First-principles data

| crystal | space group | case | expt. | functional | remark | result |
|---|---|---|---|---|---|---|
| TiCuAl2 | P-6m2 | - | - | PET-MAD-S 1.6 (machine-learned potential) | - | formation enthalpy -0.20 eV atom⁻¹ |
| Ti2AlN | P63/mmc | -2% biaxial strain in the (0001) plane | - | AM05 | - | mean density of states in a window of roughly ±0.2 eV centred on E_F 0.449 states/eV per atom; energy difference ΔE with respect to the unstrained lattice 12.11 meV atom⁻¹; average in-plane stress (σ_xx + σ_yy)/2 (tensile > 0) -7.661 GPa |
| 6H-SiC | P63mc | started as P63mc (form 2) | SiC (3C, F-43m): smallest direct gap = 5.8 eV (X5v-X1c critical point transition, assigned with band calculation, reflectivity) | PBEsol | - | computed lowest direct bandgap 3.027 eV |
| PbZnSe2 | P-4m2 | - | - | PET-MAD-S 1.6 (machine-learned potential) | without LO-TO splitting | highest optical phonon frequency at Γ 172 cm-1 |
| TaW3 | Cmmm | - | - | LDA | - | volume 15.7 Å^3/atom |
| wurtzite AlP | P63mc | - | - | r2SCAN | - | hole effective mass (harmonic mean over directions) 0.471 mₑ |
| Heusler YCu2In | Fm-3m | - | - | PBEsol | - | elastic stiffness constant C44 50.40 GPa; polycrystalline Poisson's ratio ν (Hill average) 0.308; speed of sound (longitudinal, polycrystalline) 4.437 km s⁻¹; transverse elastic wave velocity in the polycrystal 2.335 km s⁻¹; θ_D from elastic constants 299.5 K |
| RuIrSi2 | P4/mmm | - | - | AM05 | - | volume 12.7 Å^3/atom |
| α-Ca | - | - | - | r2SCAN | - | mean density of states in a window of roughly ±0.4 eV centred on E_F 1.030 states/eV per atom |
| ordered In0.5Al0.5Sb | R3m | - | - | PBEsol | - | θ_D from elastic constants 230.9 K |
| fluorite-type CoSi2 | Fm-3m | -1% uniaxial strain along [110] | - | GFN1-xTB (tight binding) | - | lowest optical phonon frequency at Γ (imaginary shown as negative) 302.8 cm-1 |
| antifluorite Na2Se | Fm-3m | - | - | PBEsol on HSE06 bands + SOC | - | direction-averaged μ_e at 300 K 103.5 cm2/V·s |
| ZrPtGe | F-43m | +1% biaxial strain in the (111) plane | - | PBE | - | energy difference ΔE with respect to the unstrained lattice 2.994 meV atom⁻¹; average in-plane stress (σ_xx + σ_yy)/2 (tensile > 0) 2.550 GPa |
| MgSnN2 | R-3m | - | - | PBEsol | - | density ρ 6.330 g/cm3; average nearest-neighbour interatomic distance 2.226 Å; lattice parameter a 3.168 Å; unit-cell edge length c 15.48 Å; average of the 6 shortest interatomic distances from the Sn site 2.214 Å |
| β-brass (CuZn) | Pm-3m | -1% biaxial strain in the (111) plane | - | LDA | - | basal-plane ρλ 6.957 10⁻¹⁶ Ω m²; ρλ figure of merit for c-axis transport 6.998 10⁻¹⁶ Ω m² |
| lonsdaleite-type Sn | - | - | Sn (I41/amd): volume = 27.05 Å³/atom (diffraction) | PET-OMat-S (machine-learned potential) | - | volume 36.8 Å^3/atom |
| HfZr2C3 | P-3m1 | - | - | PBEsol | - | density ρ 8.752 g/cm3; average nearest-neighbour interatomic distance 2.320 Å; lattice parameter a 3.287 Å; unit-cell edge length c 8.049 Å; average of the 6 shortest interatomic distances from the Zr site 2.331 Å |
| NbW2CN2 | P-6m2 | - | - | PBEsol | - | ρ(300 K) 15.1 micro-ohm cm |
| 2H-SnS2 | - | -2% biaxial strain in the (0001) plane | unstrained SnS2 (hexagonal, P-3m1): band gap = 2.3 eV | GW (G0W0@PBE) | - | computed E_g 2.10 eV |
| MgTiS3 | R-3 | - | - | PBEsol | - | shear modulus (VRH average) 34.50 GPa; VRH Young's modulus 90.36 GPa; elastic stiffness constant C11 130.4 GPa; elastic stiffness constant C12 56.98 GPa; elastic stiffness constant C13 53.85 GPa |
| zinc-blende ZnS | F-43m | +4.5% shear strain between [001] and [110] | unstrained ZnS (sphalerite, F-43m): band gap = 3.6 eV (at Γ) | PBE | - | computed E_g 2.09 eV |
| AuCuAl | F-43m | - | - | PBEsol | - | formation enthalpy -0.10 eV atom⁻¹ |
| fluorite-type PtGa2 | - | - | volume = 17.21 Å³/atom (diffraction) | r2SCAN | - | volume 17.4 Å^3/atom |
| ordered NbAs0.5P0.5 | P-6m2 | - | - | r2SCAN | doubtful | ρ(300 K) 26.9 micro-ohm cm |
| TiMoN | I41md | - | - | PET-OMat-S (machine-learned potential) | - | K_0 205 GPa |
| Sc3TiN4 | Pm-3m | - | - | PBEsol | - | K_0 234 GPa |
| AlSb | F-43m | at 2 GPa | AlSb (zincblende, F-43m) at ambient pressure: smallest direct gap = 2.3 eV (0 K, at zone centre) | GW (G0W0@PBE) | - | computed lowest direct bandgap 2.584 eV |
| AlBNAs | R3m | - | - | revPBE | - | volume 12.8 Å^3/atom |
| MgCN2 | C2/m | - | - | PBEsol | - | K_0 104 GPa |
| Ti2Ag | I4/mmm | - | formation enthalpy = -6.901 kJ/mol (powder, direct synthesis calorimetry) | LAK | doubtful: it includes the strain energy of another functional's geometry | formation enthalpy 0.09 eV atom⁻¹ |
| α-Zr | - | at 1.5 GPa | Zr (hexagonal, P63/mmc) at ambient pressure: Debye temperature = 290 K | PBEsol | - | θ_D from elastic constants 254.1 K |
| MgO | - | +1.5% shear strain between [001] and [110] | - | PBEsol | - | average nearest-neighbour interatomic distance 2.108 Å; shortest bond length from O to its first coordination sphere 2.108 Å; distance from oxygen to the furthest atom in its first coordination sphere 2.108 Å |